Formula; Symmetry; System; lab value; Method; Remark; Result
MgCd2Hg2S5; Imm2; -; -; PET-OMAD-S (machine-learned potential); -; volume 24.5 Å³ per atom
CsRbSrS2O8; R3m; using the CsRbSrSe2O8 cell parameters; -; HSE06; -; theoretical smallest direct gap 7.153 eV
CaPbCdO2Cl2; Cm; -; -; SevenNet-l3i5 (machine-learned potential); -; "shear modulus (Hill average) 13.91 GPa; Young's modulus (Hill average) 36.77 GPa; Poisson's ratio (Hill average) 0.322; longitudinal speed of sound in a polycrystal 3.241 km/s; transverse speed of sound in a polycrystal 1.660 km/s; elastic Debye temperature 198.3 K"
Si5C3Ge2; I-4m2; under biaxial strain of +0.8% in the (001) plane; -; r2SCAN-L; -; volume 14.1 Å³ per atom
GaAl4As4Sb; Imm2; on the lattice of InAl4As4Sb; -; LDA; -; theoretical smallest direct gap 0.777 eV
BaMg2SeS2; Immm; -3% uniaxial strain along [001]; -; r2SCAN; -; "energy relative to the unstrained cell 6.288 meV/atom; uniaxial stress, positive in tension -2.829 GPa"
Ag2VAsO6; P-1; -; -; HSE06+BSE; -; "binding energy of the lowest direct exciton 0.601 eV; energy of the lowest bright exciton 2.339 eV"
NbPt; Amm2; +1% [001] uniaxial strain; -; HSE06; without LO-TO splitting; highest zone-center phonon frequency 212 cm⁻¹
AlB2-type CrB2; -; under biaxial strain of +2.25% in the (11-20) plane; -; PBEsol; without LO-TO splitting; highest zone-center phonon frequency 940 cm⁻¹
Ba9Te2Se; C2/m; -; -; PET-OMAD-S (machine-learned potential); -; volume 53.8 Å³ per atom
NaAuC2; P4/mmm; -; -; PBEsol+D3; -; volume 17.4 Å³ per atom
Mg2Cd2Se2TeS; P1; -; -; r2SCAN+D4; -; "mean electronic relative permittivity 5.276; long-wavelength refractive index (mean over directions) 2.297"
KInSiGeO6; C2; -; -; r2SCAN+D3(BJ); doubtful: it includes the strain energy of another functional's geometry; formation energy -2.30 eV per atom
BaSr2TiSn2O9; P3m1; -; -; r2SCAN; -; "density 6.249 g/cm³; mean distance to the nearest neighbour 2.158 Å; lattice constant a 5.710 Å; lattice constant c 6.982 Å; mean distance from Ba to its 12 nearest neighbours 2.869 Å; mean distance from Sr to its 12 nearest neighbours 2.846 Å"
SnPb6S3Te4; Cm; -; -; HSE06; -; theoretical smallest direct gap 0.786 eV
La2CuAuZn4Ge2; Amm2; -; -; PBEsol; -; volume 18.9 Å³ per atom
Lu2Ni2GeSi; P-6m2; -; -; HSE06; -; density of states within about 0.2 eV of the Fermi level 0.492 states/eV per atom
YZr2N3; I4/mmm; under biaxial strain of -1% in the (001) plane; -; SevenNet-0 (machine-learned potential); -; "energy relative to the unstrained cell 4.017 meV/atom; mean in-plane stress, positive in tension -5.025 GPa"
Ca2GeSe4; Ama2; -; -; TASK; -; hole mass (harmonic mean over directions) 1.165 m_e
LiAgIn2Se3Te; P1; -; -; PBEsol; -; bulk modulus 38 GPa
DyCu4In; F-43m; -; -; BEEF-vdW; -; volume 16.6 Å³ per atom
AlB2-type ScB2; -; -; -; LDA; -; lowest optical phonon at the zone centre (negative if imaginary) 432.0 cm⁻¹
Na3Sr2CaAsSb2; Amm2; -; -; PBEsol+D3(BJ); -; mean electron effective mass 0.25 electron masses
Ba2Cu2CoO2S2; I4/mmm; 6 GPa; Ba2Cu2CoO2S2 (I4/mmm) at ambient pressure: ordered moment 4.5 μB (for Co, 5 K, powder neutron diffraction); EV93; -; "density of states within about 0.2 eV of the Fermi level 0.261 states/eV per atom; spin polarisation near the Fermi level -66.14 %; largest spin moment on one atom 1.823 μB"